Simulation summary

We ran r²SCAN+U on the (001) surface of monoclinic sodium manganese chromium oxide (Na2MnCr2O6) in C2/m and found that its surface energy is 0.77 J/m2.
We ran r2SCAN on tetragonal Pt8Al intermetallic in I4/mmm and found that its elongation of the equilibrium shape is 1.05, its flatness of the equilibrium shape is 1, its share of the equilibrium shape on its main form of face is 51.6 %, its mean surface energy of the equilibrium shape is 1.81 J/m², its formation energy of a 5 nm particle is -0.123 eV per atom and its sphericity of the equilibrium shape is 0.94.
We ran HSE06 on orthorhombic LaSb3O9 in Cmcm and found that its calculated band gap is 3.56 eV.
When trigonal K3Tl(TeO3)2 in P3 is calculated with r²SCAN+rVV10, the density is 4.70 g/cm³, the energy above competing phases is 13 meV/atom and the cohesive energy is 3.76 eV/atom.
When orthorhombic zirconium technetium nitride (Zr23TcN12) in Pmm2 (no spin) is calculated with r2SCAN, the volume is 15.9 Å³/atom.
We ran HSE06 with spin-orbit coupling where it matters, at 300 K on orthorhombic strontium zirconium oxide (SrZr2O5) in Pnma and found that its density-of-states mass of the electrons in HSE06 is 0.91 mₑ.
When tetragonal barium gold selenide (BaAu2Se2) in I41/amd is calculated with HSE06, the calculated band gap is 2.32 eV.
We ran r2SCAN on Ca3Cu4 in Immm and found that its shear modulus is 21 GPa and its Young's modulus is 54 GPa.
When Y16ZrRu15O48 in P-1 is calculated with HSE06, the calculated band gap is 0.00 eV.
When cubic zirconium bismuth nitride (Zr3BiN) in Pm-3m is calculated with r2SCAN, the formation energy is -0.77 eV/atom.
We ran r²SCAN+rVV10 on the (10-11) surface of rhombohedral GaAlSbAs in R3m and found that its surface energy is 0.87 J/m2.
We ran r²SCAN+rVV10 on the (100) surface of tetragonal potassium barium tin telluride (K2BaSnTe4) in I-42m and found that its ionization potential is 5.44 eV.
When tetragonal Ga4SnSb2Te in I-42m (start: r²SCAN) is calculated with G₀W₀@r²SCAN, the least direct gap by G0W0 from r2SCAN is 0.60 eV and the excess of the least direct gap over the band gap by G0W0 from r2SCAN is 0.00 eV.
We ran r2SCAN on the (10-11) surface of trigonal calcium titanium nitride (CaTi2N3) in P-3m1 and found that its surface energy is 1.40 J/m2.
We ran PET-MAD, on structures that it relaxed and DFT didn't on the (111) surface of cubic tantalum zinc carbide (Ta3Zn3C) in Fd-3m (remark: on the Zn side of (111), O next to Ta and Zn, H to Ta) and found that its energy of H2O's fragments side by side by a learned potential, which relaxed the structures is -2.90 eV.
When orthorhombic AlSiP3 in Pnma is calculated with r²SCAN+rVV10, the density is 2.78 g/cm³, the energy above competing phases is 6 meV/atom and the cohesive energy is 4.23 eV/atom.
When rhombohedral strontium nitride (Sr2N) in R-3m is calculated with rev-vdW-DF2, the barrier to sliding is 0.69 meV/Å² and the barrier to sliding, at the harder gap if there are two is 0.69 meV/Å².
We ran r2SCAN on triclinic Tl2GeS3 in P-1 and found that its magnetic moment is 0.00 μB/atom.
We ran r2SCAN on a neutral lanthanum vacancy in tetragonal La5CuAg4 intermetallic in P4/mmm (La-rich) and found that its formation energy is 1.21 eV.
We ran r2SCAN on the (114) surface of tetragonal UPd5Al2 intermetallic in I4/mmm and found that its surface energy is 1.47 J/m2.
When Zr as a dilute alloying solute in monoclinic hafnium titanium carbide (HfTiC) in C2/m is calculated with r2SCAN, the heat of solution of Zr is -0.01 eV, the heat of solution of Zr at saturation is 0.01 eV and the change of volume by one atom of Zr is 4.2 Å³.
When hexagonal EuPd2Al3 intermetallic in P6/mmm is calculated with r2SCAN, the spin polarisation of the current, negative for the minority spin is -32 %, the lowest plasma frequency of any direction is 3.42 eV, the highest plasma frequency of any direction is 4.55 eV, the resistivity times mean free path is 16.1 10⁻¹⁶ Ω m², the resistivity times mean free path, along the best axis is 12.2 10⁻¹⁶ Ω m² and the resistivity times mean free path, along the worst axis is 19.0 10⁻¹⁶ Ω m².
We ran the study of doping limits (r²SCAN+rVV10, against HSE06's band edges) on monoclinic In3AsP2 in Cc and found that its n-type doping limit below the conduction-band bottom is -0.93 eV and its p-type doping limit above the valence-band top is -0.56 eV.
We ran BEEF-vdW, on RPBE's structures on the (100) surface of cubic BaPd4Bi12 intermetallic in Im-3 and found that its adsorption energy of H by BEEF-vdW is 0.42 eV, its adsorption energy of CO by BEEF-vdW is -0.42 eV and its adsorption energy of H less that of CO by BEEF-vdW is 0.84 eV.
When Mg3WO6 in R3 is calculated with r2SCAN, the shear modulus is 85 GPa and the Young's modulus is 216 GPa.
When tetragonal barium zirconium oxide (Ba2Zr5O9) in P4/mmm is calculated with r2SCAN, the formation energy is -3.22 eV/atom.
When cubic calcium magnesium oxide (Ca26MgO27) in Fm-3m is calculated with r²SCAN0, the formation energy is -3.19 eV/atom.
When Ba2CaWO6 (I4/m) is measured, the optical gap is 3.6 eV (at room temperature, from the onset of optical absorption). When cubic barium calcium tungsten oxide (Ba2CaWO6) in Fm-3m is calculated with HSE06, the calculated least direct gap is 4.32 eV.
When triclinic samarium manganese rhodium oxide (Sm2MnRhO6) in P-1 is calculated with HSE06 (remark: 4f levels left out), the calculated band gap is 2.17 eV.
We ran RPBE on monoclinic Ta5W intermetallic in C2/m and found that its adsorption energy of H by RPBE is -0.93 eV, its adsorption energy of OH by RPBE is -1.636 eV and its adsorption energy of H less that of OH by RPBE is 0.71 eV.
When rhombohedral PbSc16Ge15O56 in R-3m is calculated with r2SCAN, the density is 5.37 g/cm³, the energy above competing phases is 21 meV/atom and the cohesive energy is 5.95 eV/atom.
When a dilute Li solute in HfZr3N4 in R-3m is calculated with r2SCAN, the heat of solution of Li is -2.15 eV, the heat of solution of Li at saturation is -0.61 eV and the change of volume by one atom of Li is -2.6 Å³.